[r²SCAN] SnGe3Si2N8 (space group Pm): lattice constant a = 7.979 Å, lattice constant b = 3.070 Å, lattice constant c = 8.076 Å
[GGA-PBE] GeSi3O8 (space group Immm), Al substituting for Si (site 2 of 2), 1 in 9: substitution energy = 0.68 eV
[GGA-PBE] 6H-ZnS (space group P63mc), neutral S interstitial, 36-atom cell, Zn-rich: defect formation energy = 3.95 eV
[LAK] BaSrPb2O6 (space group Imm2, orthorhombic): volume = 15.9 Å³/atom
[rev-vdW-DF2] GeBi2Se2Te2 (space group R3m, rhombohedral), 2D sheet, 1 ML (remark: doubtful): ionization energy = 4.86 eV
[GGA-PBE] PtTe (space group R-3m, rhombohedral), neutral v_Te, tellurium-rich, 28 atoms/cell: defect formation energy = 1.96 eV
[r2SCAN+rVV10] MgHg3ZnTe5 (space group Imm2, orthorhombic), neutral Zn_Hg (site 3 of 3), relative to the pure elements, supercell of 30 atoms (remark: doubtful: it includes the strain energy of another functional's geometry): defect formation energy = -0.76 eV
[GGA-PBE] baddeleyite-type TaNO (001) surface, 10.3 Å thick film: electron affinity = 5.00 eV
[rSCAN] Cs2NaScF6 (110) surface (space group Fm-3m, cubic), 9.1 Å thick film (remark: doubtful: it includes the strain energy of another functional's geometry): surface energy = 0.43 J/m2
[PBE0@PBE] ordered AlTe0.5Se0.5, 2D sheet (remark: doubtful): electron affinity = 3.07 eV
[PBEsol+D3(BJ)] ordered Sn0.5Si0.5O2 (100) surface (space group Pmn21, orthorhombic), 8.9 Å thick film: ionization energy = 6.42 eV
[DFT-LDA] ordered Zr0.5Ti0.5O2 (space group Pc, monoclinic): calculated band gap = 2.86 eV; vs experimental value: Zr0.5Ti0.5O2 (alloy, Pbcn): band gap = 3.65 eV (diffuse reflectance at room temperature)
[SevenNet-0 (machine-learned potential)] Ni2GaSb (space group Pmn21, orthorhombic) (remark: doubtful: it relaxed to a cell whose proportions differ from the given one's by over 8%): volume = 15.1 Å³/atom
[DFT-LDA] InGaS2 (space group R3m), neutral In vacancy, 28-atom cell, from the pure elements (remark: doubtful: it includes the strain energy of another functional's geometry): defect formation energy = 2.83 eV
[GGA-PBE] BaSrBi4O8, 2D sheet: energy of formation = -1.69 eV/atom
[GGA-PBEsol] GeSi2N4 (space group P21/m, monoclinic), Al_Ge, site fraction 1/4: substitution energy = -1.01 eV
[optB88-vdW] BaLaGaO4 (100) surface (space group I4mm, tetragonal), 4.0 Å thick film: ionization energy = 4.26 eV
[optB86b-vdW] Ru8Ge2BP (space group I4mm, tetragonal): energy of formation = 0.07 eV/atom
[GGA-PBE] AuInSe2 (space group R3m, rhombohedral), neutral v_Au, 28 atoms per supercell (remark: doubtful: the average over energy may be far from the value at the Fermi level itself, and can even change the other way): density of states within about 0.4 eV of the Fermi level = 0.242 states/eV per atom
[PBE+D3(BJ)] ordered BiBr0.5I2.5 (space group Cm, monoclinic), 2D sheet, 1 ML (remark: doubtful): ionization energy = 6.55 eV
[GGA-PBEsol] B2 AgCd, neutral Cd_Ag, 32 atoms per supercell: mean outward shift of the defect site's first shell of neighbours = 0.046 Å, largest shift of a host atom = 0.046 Å
[GGA-PBE] MgSnCTe, (11-20)-cut slab, film thickness ~8 Å, plane indexed on the ordered lattice, Se replacing the outermost Te atoms: ionization energy = 4.50 eV
[DFT-LDA] C (space group R-3m), sheet, 5 layers: work function = 4.67 eV; vs experimental value: C (graphene monolayer, P63/mmc): work function = 4.4 eV (monolayer, UPS)
[GGA-PBE] CuO (space group P42/mmc, tetragonal), ε_biaxial = +1%, strain plane (001): density of states within about 0.4 eV of the Fermi level = 0.581 states/eV per atom